Calculations on YPtBi (F-43m) with r2SCAN yield a volume of 25 Å³/atom.
Calculations on SiC (carborundum) (#187) with non-SCC DFTB (tight binding) yield a volume of 12 Å³/atom. As measured, SiC (R3m) has a volume of 10.33 Å³/atom (diffraction).
With r2SCAN, we obtain for Ge7C (#215) an electronic DOS in a window of about ±0.2 eV centered on the Fermi energy of 0.076 states/eV per atom.
Calculations on ordered TaSi0.5Ge0.5 (#47) (on the lattice of Hf2SiGe) with PW91 yield a calculated band gap of 0.0 eV.
Calculations on BaReO3 (Pm-3m) (+1.5% biaxial strain in the (111) plane) with PBE+SOC yield a calculated band gap of 0.0 eV.
With PBEsol, we obtain for MnFe4B2P (I4/mcm) (-4.5% biaxial strain in the (100) plane, other dimensions held) a calculated band gap of 0.0 eV.
Calculations on InVTe4 (P-6m2) (spins alternating (0001) planes) with PBE+D3(BJ) yield a volume of 26 Å³/atom.
Calculations on VMo2N3 (P-6m2) with r2SCAN yield an electronic DOS in a window of about ±0.4 eV centered on the Fermi energy of 0.475 states/eV per atom.
With PBE+U, we obtain for NiSb2VO6 (#14) a total magnetic moment per atom of 0.3 Bohr magnetons per atom.
Calculations on Ta2O5 (ditantalum pentoxide) (#25) (+1.6% biaxial strain in the (001) plane) with LDA yield a volume of 12 Å³/atom. In experiments on unstrained Ta2O5 (Pmmm), the volume is 12.73 Å³/atom (diffraction).
Calculations on ZnCd3Se2Te2 (#8) (-1% uniaxial strain along [001]) with LDA yield a volume of 29 Å³/atom.
With LDA (VWN), we obtain for YNaAsBr (#160) (at 6 GPa) a calculated band gap of 1.5 eV.
With PBE, we obtain for GaAgCs2Cl6 (#164) (+0.8% uniaxial strain along [0001]) (remark: doubtful) a reciprocal of the direction-averaged inverse hole effective mass of 4.707 m_0.
With PBE0, we obtain for BaTiO3 (Amm2) (-2.4% biaxial strain in the (001) plane) (remark: doubtful: the step to a band edge, which was taken from another method's bands, may not hold here) a calculated band gap of 4.2 eV. As measured, BaTiO3 (P4mm) has a band gap of 3.3 eV (n-type).
With PET-OMat-S (machine-learned potential), we obtain for Al6Ir (#139) a volume of 16 Å³/atom.
Calculations on ordered Ga0.5Al0.5N (#8) with PBE yield a volume of 11 Å³/atom.